DFT results

monoclinic ZnCrF$_{4}$ [P2$_{1}$/c, no. 14] by r²SCAN+U → E$_{f}$ -2.63 eV per atom
orthorhombic ThIrGe [Pnma, no. 62] by r2SCAN meta-GGA → crystal density 13.38 g/cm³, E$_{coh}$ per atom 6.61 eV per atom, DOS at the Fermi level 0.934 per eV per atom
hexagonal MnO (manganous oxide) [P6$_{3}$/mmc, no. 194] by r²SCAN+U → largest site-resolved magnetic moment 4.09 μB, saturation magnetization 0.00 T, energy of the lowest non-ferromagnetic order relative to the ferromagnetic state -89.6 meV per magnetic atom [lab value: MnO (Fm-3m): ordered moment 5 μB (for Mn, neutron diffraction)]
cubic Cs$_{2}$AuInF$_{6}$ [Fm-3m, no. 225] by r2SCAN meta-GGA → E$_{f}$ -2.44 eV per atom
LuCo4B4 [P42/nmc] by r2SCAN meta-GGA → E$_{f}$ -0.43 eV per atom
cubic SrCaPd [F-43m, no. 216] by r2SCAN meta-GGA → net spin moment 0.00 μ_B/atom
orthorhombic Ru$_{2}$OsRh$_{2}$Ir$_{3}$ [Cmmm, no. 65] by DFT (PBE) → crystal density 17.23 g/cm³, formation energy ΔE$_{cp}$ relative to the most competing phases 37 meV atom⁻¹, E$_{coh}$ per atom 6.92 eV per atom, DOS at the Fermi level 1.06 per eV per atom
orthorhombic TiMnPt [Pnma, no. 62] by r2SCAN meta-GGA → largest site-resolved magnetic moment 3.79 μB, saturation magnetization 0.80 T, abs((N_↑ − N_↓)/(N_↑ + N_↓)) at E$_{F}$ 19 %, energy of the lowest non-ferromagnetic order relative to the ferromagnetic state 16 meV per magnetic atom
orthorhombic TaTe$_{2}$ (tantalum(IV) telluride) [Pmma, no. 51], NSP calculation by r²SCAN+rVV10 → cell volume per atom 27.1 A^3/atom [lab value: TaTe2 (C2/m): volume 26.32 Å³/atom (diffraction)]
LuThCo8B2 [Cmmm] by r2SCAN meta-GGA → net spin moment 0.64 μ_B/atom
monoclinic potassium trifluorochromate(II) by DFT (PBE) → largest site-resolved magnetic moment 3.04 μB, saturation magnetization 0.00 T, energy of the lowest non-ferromagnetic order relative to the ferromagnetic state -9 meV per magnetic atom [lab value: ordered moment 3.34 μB (for Cr, at 10 K, by neutron diffraction, on a polycrystal)]
alpha-tin(II) selenide [Pnma, no. 62] by DFT (PBE) → E$_{f}$ -0.43 eV per atom [lab value: formation enthalpy -88.7 kJ/mol (298.15 K)]
tetragonal KCo$_{2}$Sb$_{2}$ [I4/mmm, no. 139] by r2SCAN meta-GGA → largest site-resolved magnetic moment 1.61 μB, saturation magnetization 0.00 T, abs((N_↑ − N_↓)/(N_↑ + N_↓)) at E$_{F}$ 0.0 %, energy of the lowest non-ferromagnetic order relative to the ferromagnetic state -66 meV per magnetic atom
LuCoGaGe [Cmcm] by r2SCAN meta-GGA → crystal density 9.21 g/cm³, formation energy ΔE$_{cp}$ relative to the most competing phases 100 meV atom⁻¹, E$_{coh}$ per atom 4.40 eV per atom, DOS at the Fermi level 0.66 per eV per atom
monoclinic LiNiO$_{2}$ (lithium nickel dioxide) [C2/m, no. 12], double counting: following, kelvin: 600 by PBEsol+DMFT at 600 K, paramagnetic → PM-state E$_{gap}$ (DMFT) 0.0 eV, DFT+DMFT mass enhancement factor 3.6, Sommerfeld coefficient γ per formula unit from DMFT 30.9 mJ/(mol K²), largest dynamically screened local magnetic moment along a single axis in the paramagnetic phase (DMFT) 1.1 μB, largest equal-time local moment along one axis in DMFT 1.43 μB [lab value: LiNiO2 (R-3m): band gap 0.4 eV (powder)]
TiAuIn [P63/mmc], no spin by r2SCAN meta-GGA → cell volume per atom 18.4 A^3/atom
CdB2O3F2 [P31m] by r²SCAN+D4 → crystal density 4.99 g/cm³, formation energy ΔE$_{cp}$ relative to the most competing phases 51 meV atom⁻¹
rhombohedral Mg$_{2}$ZnN$_{2}$ [R-3m, no. 166] by r2SCAN meta-GGA → crystal density 3.44 g/cm³, E$_{coh}$ per atom 3.55 eV per atom
monoclinic K$_{2}$NaNi$_{3}$O$_{6}$ [C2/m, no. 12] by r²SCAN+U → energy of the lowest non-ferromagnetic order relative to the ferromagnetic state -6 meV per magnetic atom
hexagonal AuGaO$_{2}$ [P6$_{3}$/mmc, no. 194] by HSE06 hybrid DFT → E$_{f}$ -1.19 eV per atom
tetragonal CdIn$_{2}$O$_{4}$ (cadmium indium oxide) [P4$_{1}$22, no. 91] by r2SCAN meta-GGA → E$_{f}$ -1.63 eV per atom
orthorhombic Sr$_{2}$MnTcO$_{5}$ [Ima2, no. 46] by r²SCAN+U → E$_{f}$ -2.50 eV per atom
CoHBO3 [P-1] by r2SCAN meta-GGA → crystal density 3.63 g/cm³, E$_{coh}$ per atom 5.31 eV per atom
trigonal LiMnPO$_{4}$·3H$_{2}$O [P3, no. 143] by r²SCAN+U+rVV10 → cell volume per atom 8.0 A^3/atom